Relaxed structures from a DFT study of interstitial Ti in ZrO2 (Pca21)

They can include metastable forms and reference structures, such as a clean host or a free molecule. Learned potentials proposed many of the starting structures, and made any amorphous part.

A periodic cell (O64TiZr32, charge +1, net moment 1 μB), relaxed in HSE06:
97
Lattice="10.5722 0 0 5.2861 -10.1442 0 5.2861 0 -10.1948" pbc="T T T"
Zr 16.281 -8.964 -10.168
Zr 10.69 -8.936 -10.177
Zr 10.742 -3.87 -10.192
Zr 8.141 -1.282 -10.153
Zr 13.429 -1.21 -10.185
Ti 13.677 -8.706 -9.962
O 12.265 -10.09 -9.008
O 14.859 -10.051 -8.954
O 20.067 -10.021 -8.882
O 12.003 -5.217 -8.904
O 17.3 -5.207 -8.914
O 9.372 -4.886 -8.92
O 14.663 -4.872 -8.918
O 12.186 -0.127 -8.896
O 13.903 -7.314 -8.458
O 6.077 -2.775 -8.463
O 11.277 -7.893 -8.372
O 16.644 -7.894 -8.392
O 8.668 -7.284 -8.437
O 11.331 -2.832 -8.425
O 8.697 -2.243 -8.385
O 13.964 -2.233 -8.377
Zr 15.693 -6.256 -7.664
Zr 18.4 -8.919 -7.586
Zr 10.402 -6.247 -7.646
Zr 7.774 -3.889 -7.639
Zr 13.045 -3.879 -7.628
Zr 5.106 -1.243 -7.582
Zr 10.447 -1.21 -7.617
Zr 12.995 -8.902 -7.404
O 6.465 -5.258 -6.373
O 11.763 -5.243 -6.355
O 9.108 -4.901 -6.36
O 14.419 -4.906 -6.37
O 11.756 -0.161 -6.373
O 6.434 -0.146 -6.362
O 9.1 -10.003 -6.328
O 14.396 -10.016 -6.346
O 9.789 -7.311 -5.887
O 15.057 -7.334 -5.941
O 7.169 -2.853 -5.874
O 12.464 -2.866 -5.86
O 7.177 -7.937 -5.83
O 4.533 -2.24 -5.849
O 9.831 -2.235 -5.842
O 12.403 -7.888 -5.713
Zr 15.983 -8.96 -5.129
Zr 8.081 -6.257 -5.091
Zr 13.378 -6.221 -5.071
Zr 5.444 -3.906 -5.086
Zr 10.713 -3.898 -5.079
Zr 8.08 -1.221 -5.071
Zr 13.349 -1.221 -5.088
Zr 10.668 -8.944 -5.047
O 11.974 -0.194 -3.854
O 9.328 -9.987 -3.8
O 14.644 -9.97 -3.811
O 12.001 -5.254 -3.804
O 6.724 -5.229 -3.823
O 9.365 -4.926 -3.82
O 14.659 -4.91 -3.821
O 6.702 -0.174 -3.833
O 5.99 -7.922 -3.374
O 8.664 -7.299 -3.333
O 13.956 -7.28 -3.319
O 11.291 -2.859 -3.31
O 6.017 -2.838 -3.317
O 3.369 -2.224 -3.311
O 8.656 -2.204 -3.304
O 11.264 -7.965 -3.246
Zr 7.71 -8.966 -2.67
Zr 13.073 -8.964 -2.587
Zr 7.764 -3.863 -2.559
Zr 13.044 -3.888 -2.558
Zr 5.133 -6.27 -2.531
Zr 10.399 -6.283 -2.522
Zr 5.126 -1.188 -2.545
Zr 10.426 -1.173 -2.538
O 9.083 -9.935 -1.264
O 14.419 -9.945 -1.252
O 11.772 -5.259 -1.262
O 6.489 -5.186 -1.288
O 3.849 -4.881 -1.282
O 9.182 -4.842 -1.302
O 6.549 -0.221 -1.288
O 1.179 -0.106 -1.295
O 7.099 -7.788 -0.914
O 12.556 -7.882 -0.821
O 12.482 -2.873 -0.8
O 4.594 -2.212 -0.781
O 9.88 -2.185 -0.755
O 9.778 -7.324 -0.702
O 4.566 -7.244 -0.75
O 7.242 -2.873 -0.741
Zr 13.393 -6.219 -0.007
Zr 8.099 -6.082 -0.023
Zr 10.759 -3.865 -0.018
